DFT results

Formula, Symmetry, System, Theory, Remark, Highest phonon wavenumber at q = 0 (without LO–TO splitting) [1/cm], experiment
rock-salt SrS, Fm-3m, at 2 GPa, PBEsol, without LO-TO splitting, 199, "SrS (NaCl type, Fm-3m) at ambient pressure: zone-centre TO phonon = 194 cm⁻¹"
Sc2InN3, Immm, -, PBEsol, without LO-TO splitting, 548, -
oldhamite (calcium sulfide), -, -, PBEsol, without LO-TO splitting, 232, "highest zone-centre phonon = 229 cm⁻¹ (single crystal, infrared reflection)"
ilmenite cadmium metastannate, -, -, PBEsol, without LO-TO splitting, 596, -
3C-silicon carbide, "F-43m, no. 216", under 4 GPa, PBEsol, without LO-TO splitting, 805, "SiC (3C (zinc blende), F-43m) at ambient pressure: highest zone-centre phonon = 797.5 cm⁻¹ (292 K, FTIR reflectance)"
MgGeO2, "R-3m, no. 166", -, PBEsol, without LO-TO splitting, 486, -
AuAg2In, "P-6m2, no. 187", -, PBEsol, without LO-TO splitting, 169, -
nickel disilicide, "Fm-3m, no. 225", under 4 GPa, LDA, without LO-TO splitting, 349, -